First-principles data

formula; symmetry; system; functional; remark; result; lab value
Nb2MoRu; Fm-3m; lead substituting for molybdenum, sublattice concentration 1/8; LDA; doubtful: it includes the strain energy of another functional's geometry; substitutional energy 2.4 eV; -
L12 TaRh3; -; aluminum substituting for rhodium, 16.7% Al-doped; PBEsol; -; average DOS within approximately ±0.4 eV of the Fermi level 0.527 states/eV per atom; -
MgMnO2; C2/m; -; r2SCAN; -; largest local spin magnetic moment μ_spin 4.365 μB; -
PtCu2; I41/amd; (001) surface, 16.7 Å film; optB88-vdW; -; average DOS within approximately ±0.2 eV of the Fermi level 0.472 states/eV per atom; -
Ba3Sr2In4; P-3m1; -; SG4; -; average DOS within approximately ±0.4 eV of the Fermi level 0.769 states/eV per atom; -
ordered AlP0.4Sb0.6; Imm2; neutral interstitial hydrogen, 30-atom simulation cell; r2SCAN; -; maximum host-atom displacement 0.636 Å; -
Sb2Se2Te; R-3m; bromine substituting for tellurium, sublattice concentration 1/7; r2SCAN+D3(BJ); -; "lattice parameter a 4.140 Å; c-axis lattice parameter 29.44 Å; mean dopant-site bond length (CN = 6) 3.241 Å; relative change in mean atomic volume 1.094 %"; -
PbFCl-type NdSF (100); -; d_slab = 3.9 Å; CHGNet 0.3.0 (machine-learned potential); -; surface formation energy 0.5 J/m2; -
Mn2Fe5Al; I4/mmm; -; HISS; -; calculated band gap 0.0 eV; -
YAu2Ga2 (100); I4/mmm; d_slab = 7.9 Å; LDA; -; average DOS within approximately ±0.2 eV of the Fermi level 0.603 states/eV per atom; -
Sr3Nb4O12; Im-3; neutral missing niobium atom, 38-atom simulation cell; r2SCAN; -; "mean outward relaxation of the nearest neighbours around the defect 0.131 Å; maximum host-atom displacement 0.362 Å"; -
Nb3N2; R-3c; neutral missing nitrogen atom, Nb-rich limit, 40-atom supercell; PET-OMat-S (machine-learned potential); -; formation enthalpy -0.1 eV; -
MgZn3SeTe3; Cm; neutral Te vacancy (next to 4 Zn), 32-atom cell, from the pure elements; HSE06; doubtful: it includes the strain energy of another functional's geometry; formation enthalpy 3.4 eV; -
ilmenite-type MgGeO3; -; sulfur substituting for oxygen, 16.7% S-doped; HSE06; -; "calculated largest energy gap near the Fermi level 4.503 eV; calculated E_gap (HOMO-LUMO) 4.503 eV"; undoped MgGeO3 (Pbca): optical gap 5.68 eV (polycrystal, 295 K, diffuse reflectance)
Li6S2Se; I4/mmm; (101) surface, 15.8 Å film; PBEsol; -; calculated minimum direct energy gap 3.383 eV; -
HfCuGe2; P4/nmm; -; r2SCAN; -; "lattice parameter a 3.764 Å; c-axis lattice parameter 9.072 Å; ρ_calc 10.01 g/cm3; nearest-neighbor distance averaged over all atoms 2.593 Å; average nearest-neighbor distance around Cu (CN = 8) 2.564 Å"; -
PdPt3Ni6; Pm; -; MS1; -; magnetization M 0.7 μB per atom; -
Mg3Au2Zn4 (010); C2/m; d_slab = 6.4 Å; PBEsol; -; average DOS within approximately ±0.2 eV of the Fermi level 0.392 states/eV per atom; -
CsGeBiBr6 (11-20); P312; d_slab = 10.9 Å; HSE06; -; electron affinity 3.3 eV; -
CoFe2Se4 (010); C2/m; d_slab = 5.2 Å; BEEF-vdW; doubtful: it includes the strain energy of another functional's geometry; surface formation energy 0.5 J/m2; -
NaOsO3; Pnma; (100) surface, 5.4 Å film; HSEsol+SOC; -; ionization energy 5.2 eV; -
V2NbGa2; P4/mbm; -; r2SCAN; -; average volume per atom 15 Å^3/atom; -
IrPtSn4 (101); P4/mmm; d_slab = 11.1 Å; PBEsol; -; surface formation energy 0.8 J/m2; -
CaMg6Y2 (11-20); P6/mmm; d_slab = 13.5 Å; optB88-vdW; -; E_vac − EF 3.8 eV; -
ordered W0.25Mo0.75Ru (11-20); P-6m2; d_slab = 5.5 Å; r2SCAN+SOC; -; average DOS within approximately ±0.2 eV of the Fermi level 1.026 states/eV per atom; -
rock-salt GaTe (001); Fm-3m; d_slab = 14.5 Å; PBEsol; doubtful; surface formation energy 0.3 J/m2; -
KBiSeTe (11-20); R3m; d_slab = 4.4 Å; GAM; -; surface formation energy 0.1 J/m2; -
RhIn2; Fm-3m; (111) surface, 10.9 Å film; r2SCAN+SOC; -; E_vac − EF 4.1 eV; -
Ir8Cu (100); I4/mmm; d_slab = 4.0 Å; BEEF-vdW; doubtful: it includes the strain energy of another functional's geometry; surface formation energy 2.7 J/m2; -
Ba2Au4GaGe3; P-4m2; neutral missing barium atom, 30-atom simulation cell; r2SCAN; doubtful: the average over energy may be far from the value at the Fermi level itself, and can even change the other way; average DOS within approximately ±0.4 eV of the Fermi level 0.472 states/eV per atom; -
ZnN6; C2; -; PET-OMAD-S (machine-learned potential); -; "Hill shear modulus 6.72 GPa; Young's modulus (Voigt–Reuss–Hill average) 17.41 GPa; Poisson's ratio (Voigt–Reuss–Hill average) 0.296; longitudinal sound velocity vl (polycrystalline) 3.076 km s⁻¹; S-wave velocity of the polycrystalline material 1.655 km s⁻¹; ΘD (elastic) 225.8 K"; -
Y6Sb5Se; C2/m; -; PBEsol; -; "average DOS within approximately ±0.4 eV of the Fermi level 0.211 states/eV per atom; Hill shear modulus 40.56 GPa; Young's modulus (Voigt–Reuss–Hill average) 101.5 GPa; Poisson's ratio (Voigt–Reuss–Hill average) 0.251; longitudinal sound velocity vl (polycrystalline) 4.473 km s⁻¹; S-wave velocity of the polycrystalline material 2.579 km s⁻¹"; -